Calculations on trigonal MoN₄ (space group P312) with r2SCAN yield a mean atomic volume of 14.3 Å3/atom. With r2SCAN, we obtain for rhombohedral Ti₃WN₆ (space group R-3m) a mean atomic volume of 12.7 Å3/atom. Calculations on monoclinic MgSiP₂ (space group P2₁/c) with r2SCAN yield a mean atomic volume of 19.5 Å3/atom. In the lab, MgSiP2 (I-42d) shows a volume of 20.65 Å³/atom (diffraction). With r2SCAN, we obtain for triclinic YScZrO₅ (space group P-1) a mean atomic volume of 12.6 Å3/atom. With r2SCAN, we obtain for Sc4Ni2In3Si (space group Pmma) a mean atomic volume of 19.4 Å3/atom. With r2SCAN+rVV10, we obtain for hexagonal ZnGa₂As₂ (space group P6₃/mmc) a mean atomic volume of 20.8 Å3/atom. With r2SCAN+rVV10, we obtain for monoclinic RuWO₄N (space group Cc) a mean atomic volume of 11.2 Å3/atom. Calculations on cubic Sc₃Se₃S (space group I4₁32) with r2SCAN+rVV10 yield a mean atomic volume of 21.7 Å3/atom. With r2SCAN+rVV10, we obtain for rhombohedral SnNbF₆ (space group R-3) a mean atomic volume of 14.6 Å3/atom. With r2SCAN, we obtain for Ac8Ru4O19 (space group P-4) a mean atomic volume of 16.4 Å3/atom. With r2SCAN, we obtain for orthorhombic ZnPtO₂ (space group Pmn2₁) a mean atomic volume of 12.2 Å3/atom. Calculations on orthorhombic Zr₂WCrB₂N₂ (space group Amm2) (spin polarisation off) with r2SCAN yield a mean atomic volume of 10.7 Å3/atom.